Mg2SnSiP4 [I-4] was studied in PBEsol, where its calculated VBM–CBM gap equals 1.57 eV.
CdZnSe2 [P63mc] was studied in HISS, where its calculated VBM–CBM gap equals 2.11 eV. In the lab, CdZnSe2 (alloy, F-43m) shows a band gap of 2.1 eV (experimental value quoted from Adachi's 2009 compilation).
Within HSE06, TiRhGe [P-62m] is found to have a calculated VBM–CBM gap of 0.00 eV.
YInO2S [P4mm] was studied in DD-RSH-CAM, where its calculated VBM–CBM gap equals 3.89 eV.
Within DD-r2SCANH, MnSnF6 [Fm-3m] (remark: not the ground state) is found to have a calculated VBM–CBM gap of 7.30 eV.
Within HSE06, orthorhombic molybdenum monoboride (+1% biaxial strain parallel to (010)) is found to have a calculated VBM–CBM gap of 0.00 eV. In the lab, unstrained MoB (β, Cmcm) shows a band gap of 0 eV (metallic, no gap).
CuC2N2S2 [C2/m] was studied in HSE06 (remark: doubtful), where its calculated VBM–CBM gap equals 1.25 eV. Experiment gives CuC2N2S2 (triclinic chain structure, P-1) a band gap of 1.3 eV (powder, diffuse reflectance).
Within r²SCAN, CuYO2 [C2/m] is found to have a calculated VBM–CBM gap of 2.96 eV. In experiments on CuYO2 (phase not stated), the optical gap is 3.5 eV.